## alpha-MoMnO4
r2SCANh results
lattice parameter a: 10.479 Å
length of lattice vector b: 9.483 Å
c: 7.140 Å
lattice parameter β: 106.42 degrees
experiment: a = 10.469, b = 9.516, c = 7.143 Å (single crystal, single-crystal X-ray diffraction, on the paper's own axes)

## Al3Pd2Sm (P6/mmm)
vdW-DF-cx results
lattice parameter a: 5.388 Å
c: 4.209 Å
experiment: a = 5.413, c = 4.2 Å (diffraction)

## mcconnellite (CrCuO2)
BEEF-vdW results
lattice parameter a: 3.010 Å
c: 17.365 Å
experiment: a = 2.983, c = 17.16 Å (mcconnellite, delafossite type)

## tetragonal YLiF4
HSE06+D3 results
lattice parameter a: 5.124 Å
c: 10.678 Å
experiment: a = 5.167, c = 10.733 Å (scheelite)

## ZnGdCsTe3 (Cmcm)
r2SCANh results
lattice parameter a: 4.461 Å
length of lattice vector b: 17.017 Å
c: 11.830 Å
experiment: a = 4.416, b = 16.715, c = 11.699 Å (153 K, diffraction, on the paper's own axes)

## ZnSO4·7H2O (P212121)
DFT (LDA) results
lattice parameter a: 6.503 Å
length of lattice vector b: 11.591 Å
c: 11.628 Å

## PbBi2S4 (Pnma)
revPBE+D3 results
lattice parameter a: 11.592 Å
length of lattice vector b: 4.050 Å
c: 14.386 Å
experiment: a = 11.742, b = 4.081, c = 14.522 Å (diffraction, on the paper's own axes)

## Ga2Na2GeS6 (Fdd2)
r2SCAN-L results
lattice parameter a: 12.604 Å
length of lattice vector b: 22.616 Å
c: 7.270 Å
experiment: a = 12.405, b = 22.73, c = 7.274 Å (293 K, diffraction, on the paper's own axes)